DFT results

LAK gives a two-dimensional (2D) nanosheet of Pt4S7Se (remark: doubtful) an electron affinity of 4.71 eV.
HSE06@PBE gives a two-dimensional (2D) nanosheet of rhombohedral SSb2SeTe (R3m, no. 160) (1 monolayer) (remark: doubtful) an ionization energy of 5.70 eV.
PBE gives the tetragonal FeGeTe4Tl2 (100) surface (I-42m, no. 121) (film 8.2 angstroms in thickness) a net moment of 0.50 μB/atom.
PBEsol predicts that diamond-cubic Ge (Fd-3m, no. 227) has a Poisson's ratio (Hill average) of 0.218, a longitudinal speed of sound in a polycrystal of 5.005 km/s, a transverse speed of sound in a polycrystal of 3.005 km/s and an elastic Debye temperature of 347.9 K. Measurements on Ge (Fd-3m) find a Poisson's ratio of 0.278 (diamond cubic, 125 to 375 K), a longitudinal speed of sound of 5.41 km/s, a transverse speed of sound of 3.1 km/s (293 K) and a Debye temperature of 370 K (diamond structure, approximate value).
PBE gives the orthorhombic Ge2NiTi (100) surface (Pmn2_1, no. 31) (film 7.7 angstroms in thickness) a density of states within about 0.2 eV of the Fermi level of 0.613 states/eV per atom.
HSEsol gives the orthorhombic CdHgTe2 (100) surface (Pmn2_1, no. 31) (film 9.2 angstroms in thickness) a calculated smallest direct gap of 1.857 eV.
PET-OMAD-S (machine-learned potential) gives the rhombohedral Ge2HfSn (11-20) surface (R3m, no. 160) (film 6.5 angstroms in thickness) (remark: doubtful: the cells may differ in a second way, such as a distortion that only some of them made, so their differences needn't come from the stated change) a surface energy of 0.36 J/m2.
PBEsol gives orthorhombic HfNi3Sn3Ti2 (Imm2, no. 44) (remark: doubtful) a mean electron mass of 0.69 m_e.
HSE03 predicts that a two-dimensional (2D) nanosheet of rhombohedral I6PbSn (R3, no. 146) (1 monolayer) has an ionization energy of 6.59 eV.
PBEsol predicts that trigonal Li5NaP2 (P3m1, no. 156) has a volume of 16.1 Å³/atom.
PBEsol predicts that Al at the Pb position in cubic GePb (F-43m, no. 216) (6.25% Al-doped) has a lattice constant a of 6.264 Å, a mean distance from the doped site to its 4 nearest neighbours of 2.519 Å and a change in volume per atom of -2.095 %.
r²SCAN gives a neutral Ni vacancy (site 1 of 3) in Ti4PtNi3Si4 (Pm) (24-atom cell) a mean outward shift of the defect site's first shell of neighbours of -0.129 Å and a largest shift of a host atom of 0.149 Å.
LDA gives the thortveitite-type O7Sc2Si2 (110) surface (film 10.1 angstroms in thickness) an electron affinity of 3.28 eV.
PBEsol gives Pt at the Ni position in Ni3Sn-type Ni3Zr (1/18 substitution) a density of states within about 0.4 eV of the Fermi level of 0.356 states/eV per atom.
PBEsol gives rhombohedral CdMg4Te8Zn3 (R3m, no. 160) a hole mass (harmonic mean over directions) of 0.247 m_e, a shear modulus (Hill average) of 15.22 GPa, a Young's modulus (Hill average) of 40.63 GPa, an elastic constant C11 of 64.87 GPa, an elastic constant C12 of 30.09 GPa and an elastic constant C13 of 27.02 GPa.
PBEsol predicts that a neutral missing Ti atom (site 3 of 3) in a sheet of P2Te4Ti3Zr (20-atom supercell) has a height between the outermost atoms of 6.643 Å, a mean outward shift of the defect site's first shell of neighbours of 0.069 Å and a largest shift of a host atom of 0.648 Å.
PET-OMat-S+D3(BJ) (machine-learned potential) predicts that a sheet of MoWS4 (remark: doubtful: the cell and its end members may not have kept one structure) has an energy of mixing from MoS2 and WS2 as such sheets of -0.813 meV/atom.
r²SCAN predicts that a neutral missing Ru atom (site 1 of 3) in orthorhombic O8Ru3W (Pmmm, no. 47) (24-atom supercell) has a density of states within about 0.4 eV of the Fermi level of 0.538 states/eV per atom.
PBEsol gives the trigonal GeSiTa (0001) surface (P3_212, no. 153) (film 6.7 angstroms in thickness) a mean distance to the nearest neighbour of 2.617 Å, a distance between the film's outermost nuclei of 4.759 Å and a shortest distance between two atoms of 2.530 Å.
PBE+D3(BJ) gives a sheet of CuZnAsBr (R3m) (4 layers) a mean distance to the nearest neighbour of 2.420 Å, a height between the outermost atoms of 24.83 Å and a mean spacing of the layers of 7.001 Å.
PBEsol predicts that the rhombohedral Ga4InSb5 (11-20) surface (R3m, no. 160) (film 4.5 angstroms in thickness) has an ionization energy of 4.79 eV.
HSE06@PBE predicts that a two-dimensional (2D) nanosheet of rhombohedral BiI3 (2-layer slab) has an electron affinity of 3.71 eV.
LDA predicts that ZnTe (F-43m) has a volume of 27.3 Å³/atom. In the lab, it shows a volume of 28.22 Å³/atom (diffraction).
r²SCAN predicts that the tetragonal Ge2Pd2Sr (100) surface (I4/mmm, no. 139) (film 8.7 angstroms in thickness) (remark: doubtful: it includes the strain energy of another functional's geometry) has a surface energy of 0.99 J/m2.
HSE06+D3(BJ) predicts that O at the F position in FH4N Ih (12.5% O-doped) has a calculated widest gap near the Fermi level of 3.537 eV, a calculated gap between filled and empty levels of 3.151 eV, a net spin moment of the cell of 1 μB and a largest spin moment on one atom of 0.671 μB.
HSE06@PBE predicts that the monoclinic Al5As4GaP2 (010) surface (Cm, no. 8) (film 12.0 angstroms in thickness) has a calculated band gap of 1.73 eV.
PW91 predicts that a sheet of MoS2 (under +1.5% of biaxial strain in its plane) has an electron affinity of 4.33 eV.
PBE gives a two-dimensional (2D) nanosheet of Ga3SeTe2 (remark: doubtful) an electron affinity of 3.81 eV.
optB88-vdW gives 2H-WTe2 (P63/mmc) a calculated smallest direct gap of 0.883 eV.
SevenNet-0+D3(BJ) (machine-learned potential) gives monoclinic MgO6Zn5 (C2, no. 5) an energy of formation of -1.68 eV/atom.
PET-OMat-S (machine-learned potential) predicts that tetragonal Co2EuSi2 (I4/mmm, no. 139) has a volume of 15.5 Å³/atom.
HSE06@PBE gives a sheet of BiSbSeTe2 (Pm) (1 layer) a calculated smallest direct gap of 1.301 eV.